Simulation summary

Ca1 Ir1 O6 Rh1 in No. 149 | PBEsol+SOC (remark: doubtful) | N(E) within ~0.2 eV of EF 0.843 states/eV per atom | highest spin moment of any atom 0.236 μ_B | maximum absolute local orbital moment 0.022 μ_B
Sb1 Sn1 Zn4 in No. 123 | HSE06 | atomic volume 22.2 Å^3/atom
Ca4GeTe5 in I4 | r2SCAN | min. optical phonon freq. at Γ (imag. as negative) 52.07 cm⁻¹
Be2Mg2Se3Te in R3m, +2% uniaxial strain along [1-100] | r2SCAN | computed band gap 1.67 eV
Li1 Pb1 Rh1 Zr1 in No. 216, at the lattice parameters of LiZrRhSn | r2SCAN | computed band gap 1.47 eV
Fr1 Hg1 Li1 Se1 Te1 in No. 20 | r2SCAN (remark: doubtful) | orientationally averaged electronic relative permittivity εr,∞ 6.230 | polarization-averaged long-wavelength refractive index 2.496
As1 Nb1 P2 Ta2 in No. 38 | TM | atomic volume 16.1 Å^3/atom
rubidium azide in No. 140, at the lattice parameters of KN3 | r2SCAN | static dielectric constant 4.5
Hg1 Mg3 S2 Se2 in No. 25 | HSEsol+SOC (remark: doubtful) | hole effective mass mh* harmonically averaged over directions 0.720 m₀
Ga2 In1 Mn2 in No. 65 | PBEsol+SOC (remark: not the ground state) | N(E) within ~0.2 eV of EF 0.679 states/eV per atom | highest spin moment of any atom 2.834 μ_B | maximum absolute local orbital moment 0.034 μ_B
Al5 P3 Sb2 in No. 160 | r2SCAN | computed lowest direct band-gap energy E_dir 1.079 eV
Hg1 Sn1 Te4 Zn2 in No. 12 | r2SCAN | E_f -0.21 eV per atom
Au1 Ca1 P1 in No. 194 | r2SCAN | atomic volume 20.8 Å^3/atom [experiment: volume = 20.47 Å³/atom (diffraction)]
Co1 Ti5 in No. 123 | revTPSS (remark: doubtful: it includes the strain energy of another functional's geometry) | E_f -0.12 eV per atom
chalcopyrite zinc tin nitride | r2SCAN | D_calc 6.533 g/cc | mean distance to the closest neighbouring atom 2.057 Å | cell parameter a 4.746 Å | cell parameter along the c axis 9.575 Å | mean distance d_avg of the 4 nearest atoms from the Zn site 2.052 Å
Sn4SiGe3 in Pmm2, +2.25% shear strain between [001] and [100] | PBEsol | min. optical phonon freq. at Γ (imag. as negative) 29.82 cm⁻¹
F3 Li2 Rb1 in No. 139 | PET-MAD-S 1.6+D3(BJ) (machine-learned potential) | compression modulus 54 GPa
Mg1 Pd2 Zn3 in No. 191 | HISS | atomic volume 16.3 Å^3/atom
MgCdSnS3 in P3m1 | PBEsol | atomic volume 20.3 Å^3/atom
Ir1 Mo6 Pt1 in No. 200 | vdW-DF-C09 | computed band gap 0.00 eV
Ge1 In1 Sb1 Te4 in No. 160, under biaxial strain of -1% in the (0001) plane | HSEsol+SOC | computed band gap 0.18 eV
BiSb3S6 in Cm | PET-OMAD-S+D3(BJ) (machine-learned potential) | atomic volume 23.1 Å^3/atom
LiAgGa2S4 in I-42m, +1.2% biaxial strain in the (001) plane | HISS (remark: without LO-TO splitting) | highest Γ-point phonon frequency 391 cm⁻¹
Ga3AlP3N in Pmm2 | PET-OMat-S (machine-learned potential) (remark: without LO-TO splitting) | highest Γ-point phonon frequency 493 cm⁻¹
Bi2 La1 Li1 in No. 129, at the lattice parameters of LaPdBi2 | r2SCAN | N(E) within ~0.2 eV of EF 0.266 states/eV per atom
Cu1 Ni1 Si1 Sr1 in No. 186 | r2SCAN | E_f -0.41 eV per atom
Ba2 Cd1 O6 W1 in No. 87, under 6 GPa pressure | TASK | computed lowest direct band-gap energy E_dir 4.168 eV
Ge2 S1 Se2 Te1 in No. 156 | rVV10 | atomic volume 24.3 Å^3/atom
Ni5 Pt1 in No. 187, under biaxial strain of +1.5% in the (0001) plane | PBEsol | N(E) within ~0.2 eV of EF 1.984 states/eV per atom | electron spin polarization in an energy window around EF -81.30 % | highest spin moment of any atom 0.741 μ_B | mean in-plane normal stress in the tension-positive convention 5.610 GPa
Pb3 S1 Se2 Sn1 Te1 in No. 25, +1% [100] uniaxial strain | TASK | computed lowest direct band-gap energy E_dir 1.050 eV
SeS in P1, +3% biaxial strain in the (010) plane | HSE06+D3 | maximum distance from S to its first-shell neighbors 2.222 Å | εzz (z normal to the (010) plane) -3.287 %
gallium orthovanadate in No. 63 | PET-OMAD-S (machine-learned potential) | modulus of rigidity (Hill average) 57.60 GPa | Young's modulus E in the Hill approximation 144.7 GPa | VRH Poisson's ratio 0.256 | vL (polycrystal) 6.287 km s⁻¹ | polycrystalline shear wave velocity 3.600 km s⁻¹ | Debye temperature from elastic wave velocities 527.6 K